DFT results

Hartree-Fock gives triclinic Ca<sub>2</sub>V<sub>2</sub>O<sub>7</sub> (calcium pyrovanadate) (P-1) a calculated smallest direct gap of 13.44 eV. When Ca2V2O7 (P-1) is measured, the band gap is 2.67 eV (powder, UV-visible absorption edge).
TM predicts that caesium silver bismuth bromide double perovskite (P = 6 GPa) has a calculated smallest direct gap of 2.489 eV. Measurements on Cs2AgBiBr6 (Fm-3m) find a smallest direct gap of 2.5 eV (film, optical absorption).
PBE0 predicts that rhombohedral HgPbF<sub>6</sub> (R-3) (remark: doubtful: it relaxed to a cell whose proportions differ from the given one's by over 8%) has a calculated smallest direct gap of 3.732 eV.
DD-RSH-CAM predicts that tetragonal SnSe<sub>2</sub> (stannic selenide) (I-42d) ([110] axis strained uniaxially by -4.5%) has a calculated smallest direct gap of 2.601 eV. Measurements on SnSe2 (phase not stated) find a smallest direct gap of 1.97 eV (single crystal, 77 K, allowed direct transitions, n-type, optical absorption).
r2SCAN+SOC predicts that NiAs-type MgSe (P63/mmc) has a calculated smallest direct gap of 3.127 eV. As measured, MgSe (zincblende, F-43m) has a band gap of 4.0 eV.
DD-r2SCANH+SOC gives monoclinic P<sub>2</sub>Te<sub>2</sub>O<sub>7</sub> (C2/m) a calculated smallest direct gap of 3.556 eV.
HSE06 gives cubic AlN (aluminium nitride) (Fm-3m) ((001) in-plane biaxial strain of -3.6%) a calculated smallest direct gap of 7.534 eV. When AlN (F-43m) is measured, the smallest direct gap is 5.93 eV (film, spectroscopic ellipsometry).
HSE12 gives ZnTiO3 (Cmc21) a calculated smallest direct gap of 4.663 eV. Experiment gives ZnTiO3 (R-3) a band gap of 3.06 eV.
r2SCAN+rVV10 predicts that monoclinic SbSBr (antimony sulfide bromide) (C2/m) (P = 8 GPa) has a calculated smallest direct gap of 1.646 eV. When SbSBr (Pnma) at ambient pressure is measured, the band gap is 2.2 eV.
WC predicts that Ca2InO3Cl (P4/nmm) has a calculated smallest direct gap of 3.196 eV.
HSE06 predicts that KBaBi (F-43m) has a calculated smallest direct gap of 1.749 eV.
HSE06 predicts that Mg2HgN2 (I4/mmm) (remark: doubtful) has a calculated smallest direct gap of 0.519 eV.
HSE06 gives Zn5S2SeTe2 (R3m) (+1.5% uniaxial strain along [1-100]) a calculated smallest direct gap of 1.238 eV, an energy relative to the unstrained cell of 1.262 meV/atom and a uniaxial stress, positive in tension of 1.119 GPa.
PBEsol predicts that tetragonal Ca<sub>3</sub>BeN<sub>2</sub>O (P4/mmm) (in the unit cell of Sr<sub>3</sub>BeN<sub>2</sub>O) has a calculated smallest direct gap of 0.892 eV.
M08-HX predicts that monoclinic Al<sub>2</sub>S<sub>3</sub> (aluminium sulphide) (C2/m) has a calculated smallest direct gap of 5.576 eV. Experiment gives Al2S3 (α, P61) a band gap of 4.1 eV (300 K).
HSE06 predicts that rhombohedral Ca<sub>4</sub>P<sub>2</sub>ClI (R-3m) has a calculated smallest direct gap of 2.750 eV, a hole mass (harmonic mean over directions) of 0.706 m_e, a shear modulus (Hill average) of 21.57 GPa, a Young's modulus (Hill average) of 53.95 GPa, an elastic constant C11 of 77.18 GPa and an elastic constant C12 of 23.44 GPa.
DD-RSH-CAM gives SrYScTe4 (P2/m) (+0.8% biaxial strain in the (001) plane) a calculated smallest direct gap of 1.563 eV.
DD-r2SCANH predicts that monoclinic MgCu<sub>2</sub>SiSeTe<sub>3</sub> (Cm) has a calculated smallest direct gap of 1.761 eV.
optB86b-vdW gives monoclinic InGaAt<sub>6</sub> (C2) a calculated smallest direct gap of 0.709 eV.
r2SCAN0 predicts that monoclinic FrRb<sub>2</sub>I<sub>2</sub>Br (Cm) has a calculated smallest direct gap of 5.608 eV.
PBEsol gives tetragonal B<sub>2</sub>PAs (I-42d) ([110] axis strained uniaxially by -1.5%) a calculated smallest direct gap of 1.116 eV.
HSE06 predicts that rhombohedral Li<sub>2</sub>MgZnH<sub>6</sub> (R3) (P = 3 GPa) has a calculated smallest direct gap of 4.099 eV.
HSE06 predicts that rhombohedral SrMgS<sub>2</sub>O<sub>8</sub> (R-3) (in the unit cell of BaMgS<sub>2</sub>O<sub>8</sub>) has a calculated smallest direct gap of 7.723 eV.
HSE06 gives monoclinic YNbO<sub>4</sub> (yttrium orthoniobate) (C2/m) a calculated smallest direct gap of 5.446 eV. As measured, YNbO4 (monoclinic fergusonite, C2/c) has a band gap of 4.55 eV (powder, UV-vis diffuse reflectance).
PBEsol predicts that MgZnO2 (P-4m2) (at 20 GPa) has a calculated smallest direct gap of 2.285 eV. Measurements on MgZnO2 (alloy, P63mc) find a band gap of 4.5 eV (film).
rev-vdW-DF2 predicts that monoclinic Al<sub>2</sub>Se<sub>2</sub>S (Cm) has a calculated smallest direct gap of 2.290 eV.
PBEsol predicts that rock-salt CsF (Fm-3m) has a calculated smallest direct gap of 5.638 eV.
LDA predicts that zinc-blende SiGe (+2.4% biaxial strain in (110), no Poisson relaxation) has a calculated smallest direct gap of 0.824 eV.
HSE06 gives AgGaSe2 (I-42d) (on the lattice of AgGaS2) a calculated smallest direct gap of 1.858 eV. As measured, unstrained AgGaSe2 (chalcopyrite, I-42d) has a band gap of 1.8 eV (298 K, direct).
r²SCAN predicts that BaMg2P2 (P-3m1) has a calculated smallest direct gap of 2.101 eV.
DSH predicts that orthorhombic BaTi<sub>2</sub>O<sub>5</sub> (BT2) (Pmmn) has a calculated smallest direct gap of 6.660 eV.
HSE06 gives cubic BaSrMgWO<sub>6</sub> (F-43m) (P = 7.5 GPa) a calculated smallest direct gap of 4.493 eV.